First-principles data

Within DD-RSH-CAM, Li2BeH4 (lithium tetrahydridoberyllate) (space group P21/c, No. 14) is found to have a calculated electronic band gap of 7.21 eV.
BaZnC2O6 (space group I-42d, No. 122) was studied in r2SCANh, where its calculated electronic band gap equals 5.72 eV.
Within DFT-HSE06, cotunnite-type lead dibromide is found to have a calculated electronic band gap of 4.05 eV. In the lab, PbBr2 (Pnma) shows a band gap of 4.23 eV (from exciton spectrum).
AuPdCa2 (space group Fm-3m, No. 225) was studied in DFT-PBE, where its calculated electronic band gap equals 0.00 eV.
Within DD-r2SCANH with spin-orbit coupling, trigonal hafnium molybdate (space group P-3m1, No. 164) is found to have a calculated electronic band gap of 6.33 eV.
Within DFT-HSE06, double perovskite barium yttrium niobate is found to have a calculated electronic band gap of 4.55 eV. In the lab, it shows a band gap of 3.8 eV (powder, diffuse reflectance).
EuNb4S5 (space group P-6m2) was studied in DFT-r2SCAN, where its calculated electronic band gap equals 0.00 eV.
RbAuBr4 (rubidium tetrabromoaurate(III)) (space group P21/c, No. 14) was studied in DFT-HSE06, where its calculated electronic band gap equals 2.45 eV.
Ag3K3As2 (space group R-3m, No. 166) was studied in DFT-HSE06, where its calculated electronic band gap equals 1.71 eV.
Within DFT-HSE06, ClOF3 (space group Cm) is found to have a calculated electronic band gap of 5.42 eV.
PrSbTe (space group P4/nmm, No. 129) was studied in DFT-r2SCAN (remark: 4f levels left out), where its calculated electronic band gap equals 0.00 eV.
K2PtBr6 (potassium bromoplatinate) (space group R-3, No. 148) was studied in DFT-HSE06, where its calculated electronic band gap equals 2.20 eV.
SiO2 (space group Ima2) was studied in r2SCAN0, where its calculated electronic band gap equals 8.46 eV. In the lab, SiO2 (quartz, P3121) shows a band gap of 9.0 eV (approximate).
Within DFT-HSE06, ordered Rb0.6Na0.4LuO2 (space group C2/m, No. 12) is found to have a calculated electronic band gap of 5.04 eV.
Within r2SCAN+U, BaVP2O8 (space group C2/m, No. 12) is found to have a calculated electronic band gap of 1.38 eV.
Within DFT-r2SCAN, AlAuLa (space group P-62m, No. 189) is found to have a calculated electronic band gap of 0.00 eV.
Within DFT-HSE06, InScSe2 (space group R-3m, No. 166) is found to have a calculated electronic band gap of 0.48 eV.
Within DFT-HSE06, AuCsC2 (space group P42/mmc, No. 131) is found to have a calculated electronic band gap of 2.95 eV.
Within DD-r2SCANH with spin-orbit coupling, CdPb2TeO6 (space group P21/c, No. 14) is found to have a calculated electronic band gap of 3.81 eV.
Within DFT-HSE06, Th2ScAgSe6 (space group P21/c, No. 14) is found to have a calculated electronic band gap of 1.21 eV.
Within DFT-HSE06, MoYLaO6 (space group Aea2, No. 41) is found to have a calculated electronic band gap of 3.72 eV.
IrSbP (space group Pc) was studied in DFT-HSE06, where its calculated electronic band gap equals 1.12 eV.
NiAs-type MgO (space group P63/mmc) was studied in r2SCAN+U, where its calculated electronic band gap equals 5.34 eV. When MgO (rocksalt, Fm-3m) is measured, the band gap is 7.5 eV (approximate value).
Within DFT-r2SCAN, Cr4BiAgO14 (space group I4, No. 79) is found to have a calculated electronic band gap of 2.04 eV.